Experiment gives unstrained Cs2MgH4 (Pnma) a volume of 23.59 Å³/atom (diffraction). With r²SCAN, we obtain for Cs2MgH4 (I4/mmm, tetragonal) (-2.4% equibiaxial strain in (100)) a volume of 18.9 Å³ per atom. Calculations on K2PdO2 (Cmc21, orthorhombic) with r2SCAN0 yield a volume of 16.2 Å³ per atom. Calculations on Ga4PAsSb2 (Amm2, orthorhombic) with HSE03 yield a volume of 25.2 Å³ per atom. With r²SCAN, we obtain for Pb4CdS5 (R-3m) a volume of 25.3 Å³ per atom. With PBEsol, we obtain for PbTiF6 (Fm-3m, cubic) (ε_[001] = -1.5%, uniaxial) a volume of 19.8 Å³ per atom. With PBEsol, we obtain for RbCsZn2As2 (P-3m1, trigonal) a volume of 28.8 Å³ per atom. With PBEsol, we obtain for KTlAg4Nb2S8 (Pm, monoclinic) a volume of 26.8 Å³ per atom. Calculations on Cs3PS3 (R3m, rhombohedral) with r²SCAN yield a volume of 34.4 Å³ per atom. Calculations on B2Cl3I3 (Pm, monoclinic) (at 3 GPa) with rVV10 yield a volume of 26.8 Å³ per atom. Calculations on Zr3FeRh2 (P4/mmm, tetragonal) with r²SCAN yield a volume of 17.3 Å³ per atom. With PBEsol, we obtain for Ga4AlP3NSb (Cm) a volume of 19.4 Å³ per atom. With HSE06, we obtain for NbZrCN (R3m, rhombohedral) a volume of 11.5 Å³ per atom. Calculations on HfGe2TiO8 (Cmm2, orthorhombic) with r²SCAN yield a volume of 10.4 Å³ per atom. With LDA, we obtain for MgCuP (P4/nmm, tetragonal) a volume of 14.4 Å³ per atom. With r²SCAN, we obtain for HfNb3CN3 (Amm2, orthorhombic) a volume of 11.2 Å³ per atom. Calculations on NiPd3Si8 (Pm-3m, cubic) with MS0 yield a volume of 15.2 Å³ per atom.